DFT (r2SCAN) gives Ti₂ZrMoC₄ (C2/m) (-1% biaxial strain parallel to (001)) a volume of 10.7 Å³/atom.
DFT (r2SCAN) gives Mg2CdZnO4 (C2/m) a volume of 10.5 Å³/atom.
DFT (r2SCAN) predicts that BAl₂P₂As (Imm2) has a volume of 18.1 Å³/atom.
Tersoff (force field) predicts that α-quartz SiO₂ (P3₂21) (-1.5% biaxial strain parallel to (11-20)) has a volume of 13.5 Å³/atom. In the lab, unstrained SiO2 (P3221) shows a volume of 12.55 Å³/atom (diffraction).
PET-OMAD-S (machine-learned potential) gives ordered Si₂.₅Ge₀.₅C₂ (R3m) a volume of 12.4 Å³/atom.
MACE-MPA-0 (machine-learned potential) predicts that Fe3Mn6GeSi2 (P-3m1) (-2.25% biaxial strain in the (0001) plane) has a volume of 11.0 Å³/atom.
TPSS predicts that cubic SrNbO₃ has a volume of 13.6 Å³/atom. In experiments on SrNbO3 (Pnma), the volume is 13.07 Å³/atom (diffraction).
SevenNet-l3i5 (machine-learned potential) predicts that Pb₂HfNbO₆ (P4/mmm) has a volume of 14.2 Å³/atom.
DFT-PBE gives beta-Si₃N₄ (P6₃/m) (external pressure of 9 GPa) a volume of 10.3 Å³/atom. Experimentally, Si3N4 (P63/m) at ambient pressure has a volume of 10.42 Å³/atom (diffraction).
Stillinger-Weber (force field) gives ZnCd3S3Se (P1) a volume of 24.2 Å³/atom.
rev-vdW-DF2 gives GeSb2SeTe3 (R3m) a volume of 29.8 Å³/atom.
GFN1-xTB (tight binding) predicts that rhombohedral Bi₂Se₃ has a volume of 25.7 Å³/atom. In experiments on it, the volume is 28.38 Å³/atom (diffraction).
DFT (r2SCAN) gives Nb3MoCo8 (P-4m2) (at 3 GPa) (remark: doubtful) a volume of 12.7 Å³/atom.
MACE-MPA-0 (machine-learned potential) gives HfSnSi₂O₈ (I-4m2) (+2% biaxial strain parallel to (110)) a volume of 11.2 Å³/atom.
r2SCAN+rVV10 gives ordered Nb₀.₅Ta₀.₅C (P4/mmm) a volume of 11.1 Å³/atom.
PET-OMat-S (machine-learned potential) predicts that Be₁₂V (I4/mmm) has a volume of 8.3 Å³/atom.
DFT-PBEsol predicts that Li2Ce (Fd-3m) has a volume of 22.3 Å³/atom.
DFT (LDA) predicts that InGaNAs (R3m) (+1% biaxial strain in the (11-20) plane) has a volume of 18.5 Å³/atom.
GFN1-xTB (tight binding) gives ordered In₀.₅Ga₁.₅O₃ (Cm) (-2% biaxial strain parallel to (010)) a volume of 11.5 Å³/atom.
vdW-DF-cx predicts that ScCu₃Se₃ (R-3) (+1.5% biaxial strain parallel to (0001)) has a volume of 18.8 Å³/atom.
DFT (r2SCAN) gives HfWN₂ (P-6) (+0.75% biaxial strain parallel to (0001)) a volume of 11.6 Å³/atom.
PET-MAD-S 1.6 (machine-learned potential) gives rock-salt TiN (Fm-3m) (+1.6% biaxial strain in the (111) plane) a volume of 9.7 Å³/atom. In experiments on unstrained TiN (Fm-3m), the volume is 9.51 Å³/atom (diffraction).
MACE-MPA-0 (machine-learned potential) predicts that BiAlO₃ (R3m) has a volume of 11.7 Å³/atom.
PET-OMat-S (machine-learned potential) gives Ta₃Mo₃N₄ (P4mm) a volume of 11.8 Å³/atom.
DFT-PBE predicts that Ag₅AuSn₂ (Pm) has a volume of 19.6 Å³/atom.
DFT (LDA) gives gamma-Nb4N3 (I4/mmm) (-1.6% biaxial strain in the (001) plane) a volume of 11.1 Å³/atom.
DFT-PBE predicts that LiNbO₃ (C2/m) (+1% biaxial strain parallel to (001)) has a volume of 13.0 Å³/atom. When unstrained LiNbO3 (R3c) is measured, the volume is 10.62 Å³/atom (293 K, diffraction).
DFT-PBE predicts that Na₄AuCuP₂ (C2/m) (+1.5% biaxial strain parallel to (100)) has a volume of 21.3 Å³/atom.
DFT-PBE gives ordered GeS₀.₅Te₀.₅ (Pm) (-1.6% biaxial strain parallel to (100)) a volume of 25.6 Å³/atom.
DFT-PBE predicts that NiSi2 (Fm-3m) (+3% biaxial strain in the (001) plane) has a volume of 13.7 Å³/atom. When unstrained NiSi2 (Fm-3m) is measured, the volume is 13.17 Å³/atom (diffraction).
PET-MAD-S 1.6 (machine-learned potential) predicts that Y₂TaNbO₈ (P-4m2) (-1% biaxial strain parallel to (100)) has a volume of 14.5 Å³/atom.
MEAM (force field) gives Pd₃Ni₅ (P2/m) a volume of 12.6 Å³/atom.